formula & symmetry & system & method & remark & result & experimental value \\
\hline
LaNa3S3 (lanthanum sodium sulfide) & R-3, rhombohedral & - & r²SCAN & - & formation energy per atom -1.7 eV atom⁻¹ & - \\
Cs2NaScCl6 double perovskite & Fm-3m & +2% biaxial strain in the (001) plane & GGA-PBEsol & doubtful & orientationally averaged effective hole mass (harmonic average) 1.745 m_0 & - \\
Mg2SnSiAs4 & I-4, tetragonal & -2% biaxial strain in the (100) plane & LDA & - & atomic volume 24 Å^3/atom & - \\
YAlSi2 & P-3m1 & - & PET-OMat-S (machine-learned potential) & - & frequency of the lowest Γ-point optical mode (negative values denote imaginary frequencies) 93.63 cm-1 & - \\
SrFeN2 (strontium iron nitride) & Cmce, orthorhombic & +0.75% biaxial strain in the (100) plane & r²SCAN & - & atomic volume 14 Å^3/atom & - \\
PdAgSb4 & P4/mmm & - & r²SCAN & - & density of states within about 0.2 eV of the Fermi energy 0.406 states/eV per atom & - \\
MoWPt4 & C2/m & +1.6% biaxial strain in the (100) plane & r²SCAN & - & unit-cell edge length a 4.793 Å; b-axis lattice constant 8.447 Å; cell parameter along the c axis 4.907 Å; mass density 18.92 g cm⁻³; nearest-neighbor distance averaged over all atoms 2.751 Å; shortest Pt–X distance (X in the first shell) 2.741 Å & - \\
C8H5ClN4 & P-1 & -0.5% biaxial strain in the (001) plane & r²SCAN & - & electron effective mass 1.88 m_0 & - \\
Pb4Sn3Se2Te5 & R3m, rhombohedral & - & GGA-PBEsol & - & theoretical Eg (direct) 0.159 eV & - \\
thiourea (CH4N2S) & Pnma & at 3 GPa & HSE06+D3 & without LO-TO splitting & maximum zone-center phonon frequency (no LO-TO splitting) 3595 cm-1 & CH4N2S (Pnma) at ambient pressure: highest zone-centre phonon = 3377 cm⁻¹ (powder, FTIR transmission) \\
Cu2CdGeTe4 & Fmm2 & - & GGA-PBEsol & - & atomic volume 28 Å^3/atom & - \\
Cu4Ge2TeSSe4 & Cm, monoclinic & -1% biaxial strain in the (010) plane & EV93 & - & theoretical Eg (direct) 0.243 eV & - \\
indium bismuthide & P4/nmm, tetragonal & +4.5% biaxial strain in the (100) plane, other dimensions held & r²SCAN & doubtful & average vF 4.874 10⁵ m/s & - \\
Mg4La2NdPd4 intermetallic & Immm, orthorhombic & - & SOGGA & - & net spin moment 0.3 μB/atom & - \\
Ge2SeTe & P21/m & - & HSE06@PBE & - & theoretical Eg (direct) 0.585 eV & - \\
Sc8SnPb3N2 & Amm2 & - & r²SCAN & - & atomic volume 21 Å^3/atom & - \\